MgAgSb (F-43m): calculated and measured properties

Thermal expansion at 300 K
- lab: 21 10⁻⁶/K (300 to 693 K, high-temperature powder X-ray diffraction)
- calculated, PET-OMAD-S (machine-learned potential): 19.87 10⁻⁶/K
- calculated, r2SCAN meta-GGA: 17.37 10⁻⁶/K
- calculated, GGA-PBEsol: 16.18 10⁻⁶/K
- calculated, DFT-LDA: 15.1 10⁻⁶/K